Computed values

According to DFT-HSE06, hexagonal intermetallic ZnZr₃ in P6̄m2 has a softest optical mode frequency at q = 0 (negative if unstable) of 51.01 cm⁻¹.
At the optB88-vdW level, PtSnSeS2 in C2/m (-2.25% biaxial strain in the (010) plane, other dimensions held) shows a computed Eg (direct) of 0.961 eV.
According to DFT-HSE06, cubic intermetallic HfPdAgCd in F4̄3m has a volume of 18.1 Å³/atom.
At the SG4 level, Cs4BeSb2 in R-3m shows a volume of 48.6 Å³/atom.
At the r2SCAN+SOC level, tetragonal silver bismuth sulfide Ag₃BiS₄ in I4̄2m shows a ΔEf of -0.07 eV per atom.
According to DFT-PBEsol, vacancy-ordered double perovskite cesium hafnium bromide (input cell with Fm-3m symmetry) has a static k value of 7.4.
According to PBEsol+SOC, tetragonal calcium ruthenium antimonide CaRu₂Sb₂ in I4/mmm (remark: doubtful: it includes the strain energy of another functional's geometry) has a ΔEf of -0.35 eV per atom.
At the r2SCAN+D3(BJ) level, chalcopyrite CuBSe₂ in I4̄2d (biaxially strained by +1.5% in the (001) plane) shows a computed band gap Eg of 1.57 eV.
At the DFT-PBEsol level, orthorhombic intermetallic MoTa₃ in Immm (at 8 gigapascals) shows a DOS near EF (about ±0.2 eV) of 0.893 states/eV per atom and a ⟨vF⟩ of 5.023 10⁵ m/s.
At the DFT-HSE06 level, WAlO4 in C2/m (+1% biaxial strain in the (001) plane) shows a softest optical mode frequency at q = 0 (negative if unstable) of 157.1 cm⁻¹.
At the AM05 level, tetragonal magnesium zirconium nitride MgZrN₂ in I4₁/amd (biaxially strained by -3% in the (001) plane) shows a volume of 10.9 Å³/atom.
Measurements on unstrained Cr0.25Pt0.75 (Pm-3m) find a saturation moment per atom of 0.63 μB (spontaneous magnetization). At the DFT (LDA) level, L12 CrPt3 in Pm-3m (+0.75% biaxial strain in the (001) plane) shows a magnetic moment of 0.65 Bohr magnetons per atom.
According to PET-OMat-S (machine-learned potential), rhombohedral Pb₇SSe₅Te in R3m has a Hill-averaged shear modulus GH of 21.88 GPa, an isotropic Young's modulus in the Voigt–Reuss–Hill (VRH) scheme of 55.96 GPa, a stiffness matrix element C11 of 70.68 GPa, a stiffness matrix element C12 of 23.44 GPa, a stiffness matrix element C13 of 33.40 GPa and a stiffness matrix element C33 of 57.64 GPa.
At the DFT-r2SCAN level, cubic intermetallic WIrTiAl in F4̄3m shows a volume of 15.1 Å³/atom.
At the r2SCAN+D3(BJ) level, trigonal zirconium titanium tin sulfide ZrTiSnS₆ in P3m1 (-2% strain applied along the [112̄0] axis) shows a cell parameter a of 3.582 Å, a cell parameter along the c axis of 17.54 Å, a crystallographic density Dx of 3.885 g/cm³, a ⟨dNN⟩ of 2.505 Å, a smallest first-neighbour distance of zirconium of 2.535 Å and a longest Zr bond length in the first coordination shell of 2.550 Å.
At the AM05 level, trigonal scandium zirconium nitride ScZr₂N₃ in P3̄m1 shows a volume of 11.6 Å³/atom.
At the DFT-r2SCAN level, hexagonal Nb₄B₂SnTe in P6̄m2 (+2.4% strain along the [112̄0] axis, no transverse cell relaxation) (remark: without LO-TO splitting) shows a maximum zone-center phonon frequency (no LO-TO splitting) of 611 cm⁻¹.
At the DFT-r2SCAN level, ScHf3Ta2 in P-62m shows an out-of-plane (c-axis) ρλ product of 13.59 10⁻¹⁶ Ω m².
According to DFT-PBEsol, trigonal strontium zinc phosphide SrZn₂P₂ in P3̄m1 has a volume of 19.9 Å³/atom.
According to rev-vdW-DF2, cubic Ge₃Sb₄ in Fd3̄m has a computed band gap Eg of 0.00 eV.
At the DFT-PBEsol level, trigonal sodium lithium zinc selenide NaLiZnSe₂ in P3m1 shows a volume of 20.6 Å³/atom.
At the DFT-PBEsol level, RbK2ReO4 in I-4 (at 10 GPa) shows a computed band gap Eg of 2.23 eV.
At the SCAN+rVV10 level, orthorhombic intermetallic Hg₇Cu in Fmmm shows a DOS near EF (about ±0.2 eV) of 0.342 states/eV per atom.
At the DFT-r2SCAN level, triclinic calcium aluminum gallium oxide CaAlGa₃O₇ in P1 (-1% strain applied along the [010] axis) (remark: without LO-TO splitting) shows a maximum zone-center phonon frequency (no LO-TO splitting) of 879 cm⁻¹.